Calculated properties

With PBEsol, we obtain for a thin (001)-oriented layer of MgPt2Al (roughly 10 angstroms thick, using the ordered phase's crystallographic axes) an E_vac − E_F of 4.02 eV.
With r2SCAN, we obtain for a freestanding sheet of ZrCl [R-3m] (3L) (remark: doubtful) an electronic DOS in a window of about ±0.2 eV centered on the Fermi energy of 0.211 states/eV per atom.
Calculations on a freestanding sheet of ScSbSe2Te [R3m] (2L) with r2SCAN (remark: doubtful) yield an E_vac − E_F of 5.88 eV.
Measurements on Fe2O3 (maghemite (γ)) find a saturation moment per atom of 0.486 μB (0 K). With vdW-DF-C09, we obtain for Fe2O3 [R-3c] a net magnetic moment μ of 0.40 μB/atom.
Calculations on the ordered CsCl0.5I0.5(11-20) surface [R-3m] (film thickness 10.0 Å) with LDA yield a surface energy of 0.22 J/m^2.
Calculations on a phosphorus-for-antimony substitution in Na3SbO4 [P-43n] (on 1 of 4 sublattice sites) with PBE yield a calculated widest DOS gap near the Fermi level E_F of 2.430 eV and a calculated energy separation between the highest filled and lowest empty states of 2.430 eV.
With PBE+D3(BJ), we obtain for a neutral Sn vacancy (next to 6 S) in Sn2Pt2S7Se [P3m1] (36-atom cell) (remark: doubtful: the moment doesn't fit the electron count, so bands are partly filled on this k-mesh) a total spin moment m_s of the cell of 0.875 Bohr magnetons and a max. atomic spin moment m_s of 0.079 Bohr magnetons.
With PBEsol, we obtain for ordered Sn0.5Ge0.5Se0.5Te0.5 [R3m] a lowest zone-center optical phonon frequency (negative if imaginary) of 68.60 cm⁻¹.
Calculations on a sheet of Cu2Bi2Al2S3Cl8 [P63/m] (1 layer) with HSE06 yield an electron affinity (EA) of 4.64 eV.
Calculations on ordered GeTe0.25Se0.75 [R3m] with PBEsol yield a volume of 23.1 Å3/atom.
With PBE, we obtain for ordered Mg0.5Zn0.5O [Cmmm] a largest normal-mode wavenumber at the simulation cell's Brillouin-zone center of 571.6 cm⁻¹ and a ZnO–MgO mixing energy (P42/mnm endmembers as reference) of -5.035 meV atom⁻¹.
Calculations on LaIrP [I41md] with PBE yield an electronic DOS in a window of about ±0.2 eV centered on the Fermi energy of 0.584 states/eV per atom.
Calculations on the (001) surface of rock-salt ZrC [Fm-3m] (9.4 Å film) with PBE yield a ⟨d_NN⟩ of 2.303 Å, a vertical distance between the film's topmost and bottommost nuclei of 7.044 Å and a minimum distance between any two atoms of 2.254 Å.
Calculations on a freestanding sheet of H2FeO2 [P-3m1] (3L) with LDA+U (remark: doubtful: the run may have ended in a false, metastable or unconverged electronic or spin state) yield an E_vac − E_F of 1.76 eV.
With PET-OMAD-S (machine-learned potential), we obtain for the ordered Sn0.5Ge0.5S(010) surface [Cm] (film thickness 5.9 Å) a surface energy of 0.48 J/m^2.
Experiment gives NiSi (Pnma) a work function of 4.84 eV (approximate value). Calculations on the (001) surface of MnP-type NiSi [Pnma] (11.0 Å film) with PBE yield an E_vac − E_F of 4.50 eV.
Experimentally, GaTe (C2/m) has an ionisation energy of 4.95 eV. With HSE06@PBE, we obtain for a freestanding sheet of epsilon-GaTe (1L) an ionisation energy of 5.66 eV.
Calculations on the (110) surface of Ba2AgSb [Fm-3m] (8.7 Å film) with PBEsol yield a surface energy of 0.50 J/m^2.
With MS2, we obtain for CuO [P42/mmc] an electronic DOS in a window of about ±0.4 eV centered on the Fermi energy of 0.555 states/eV per atom.
Calculations on a neutral oxygen monovacancy (next to 2 Ge and 1 Sn) in ordered Sn0.25Ge0.5Si0.25O2 [C2/m] (36 atoms per supercell, pure elements as reference) with r2SCAN yield a ΔE_f of 4.46 eV.
Calculations on Ta2HfC3 [I4/mmm] with PBE yield a crystal density of 13.71 g/cm^3, a ⟨d_NN⟩ of 2.241 Å and a mean nearest-neighbour (NN) distance of hafnium for a coordination number of 6 of 2.277 Å.
Calculations on a freestanding sheet of ordered GeS0.25Se0.25Te0.5 [Pm] (2L) with HSE06@PBE (remark: doubtful) yield an electron affinity (EA) of 3.85 eV.
Calculations on the InAu2Bi(11-20) surface [P-6m2] (film thickness 8.8 Å) with PBEsol (remark: doubtful) yield an electronic DOS in a window of about ±0.2 eV centered on the Fermi energy of 0.514 states/eV per atom.
As measured, undoped HfS0.5Se1.5 (alloy, P-3m1) has a band gap of 1.35 eV (300 K, optical absorption edge). Calculations on a neutral selenium-on-sulfur antisite defect in ordered HfS0.5Se1.5 [P3m1] (24-atom simulation cell, -2% equibiaxial strain parallel to (0001)) with HSE06 yield a calculated widest DOS gap near the Fermi level E_F of 0.547 eV and a calculated energy separation between the highest filled and lowest empty states of 0.547 eV.
With PBE+D3(BJ), we obtain for P substituting for Se (site 2 of 3) in Mo3ReS5Se3 [Pm] (1 in 6) a unit-cell parameter a of 5.477 Å, a b of 3.167 Å, a unit-cell parameter c of 12.27 Å, an avg. dopant–NN distance (3 neighbors) of 2.427 Å and a ΔV/V (per-atom volumes) of -1.004 %.
With PBE0@PBE, we obtain for a (11-20) film of SrPbCl4 (about 8 Å thick ({110} on the underlying cubic axes), with Hg for the outermost Pb) a calculated energy gap of 4.27 eV.
Calculations on In2GaAsP2 [Cc] with AM05 (remark: doubtful: it includes the strain energy of another functional's geometry) yield a Ga3AsP2–In3AsP2 mixing energy (Cc endmembers as reference) of 11.03 meV atom⁻¹.
Calculations on a (11-20) film of YB2 (about 12 Å thick, with Sc for the outermost Y) with PBE+rVV10L yield an E_vac − E_F of 3.65 eV.
Experimentally, HfC (Fm-3m) has a work function of 3.4 eV. Calculations on the rock salt HfC(001) surface (film thickness 7.0 Å) with PBE yield an E_vac − E_F of 3.82 eV.
Calculations on ordered Cd0.5Zn0.5S [P-4m2] with Stillinger-Weber (force field) yield a volume of 22.2 Å3/atom.
When In (phase not stated) is measured, the work function is 4.12 eV (polycrystal or average over low-index faces). With rSCAN, we obtain for the In(0001) surface [P6_3/mmc] (film thickness 19.0 Å) an E_vac − E_F of 4.02 eV.
With PET-OMat-S (machine-learned potential), we obtain for a neutral niobium monovacancy in Nb2C [P-3m1] (Nb-rich chemical potentials, 27 atoms per supercell, biaxial ε_∥ = -1% in (0001)) a ΔE_f of 4.13 eV.